DFT results

BaCu2GeS4 (space group I-42m, no. 121)
functional: DFT (PBEsol)
cell volume per atom: 20.9 Å3/atom
experiment: BaCu2GeS4 (P31): volume 21.65 Å³/atom (diffraction)

mu-Nb7Co6, +1% uniaxial strain along [11-20]
functional: r2SCAN meta-GGA
length of lattice vector a: 4.958 angstrom
unit-cell parameter c: 25.76 angstrom
volumetric mass density: 9.067 g/cc
average distance from each atom to its closest neighbor: 2.527 angstrom
shortest Nb nearest-neighbour distance: 2.497 angstrom
d_max from Nb to its first coordination shell: 3.162 angstrom

alpha-quartz SiO2 (space group P3221), +3% shear strain between [0001] and [11-20]
functional: MACE-MPA-0 (machine-learned potential)
energy difference ΔE with respect to the unstrained lattice: 1.966 meV per atom
τ: 1.564 GPa

TiSi3NbC5 (space group P3m1, no. 156)
functional: PBEsol+SOC
N(E) within ~0.2 eV of EF: 0.318 states/eV per atom

BaFe2As4O14 (space group C2/c), on the lattice of BaFe2P4O14
functional: r2SCAN meta-GGA
max. atomic spin moment ms: 4.173 μB

Li3WO3H3 (space group R3)
functional: DD-RSH-CAM
calculated Eg^dir: 6.111 eV

Sc2Cu2Ga (space group P4/mbm, no. 127)
functional: DFT (PBEsol)
cell volume per atom: 16.4 Å3/atom

Fe4CoGa5 (space group P4/mmm, no. 123)
functional: rMS-RPBEl
N(E) within ~0.2 eV of EF: 0.822 states/eV per atom
degree of spin polarisation around EF: -65.33 %
max. atomic spin moment ms: 0.837 μB

Pt2NiCu2Al5 (space group Cm, no. 8)
functional: r2SCAN meta-GGA
formation energy: -0.65 eV atom⁻¹

LuInCu2Te4 (space group P2/m)
functional: PET-OMat-S (machine-learned potential)
bulk modulus K: 40 GPa

Cs2NpBr6 (space group Fm-3m, no. 225)
functional: PBEsol+SOC
net magnetization: 0.30 μB/atom

AsS2 (space group C2/m, no. 12), +1% uniaxial strain along [010]
functional: rev-vdW-DF2
σ (uniaxial, tension positive): 0.718 GPa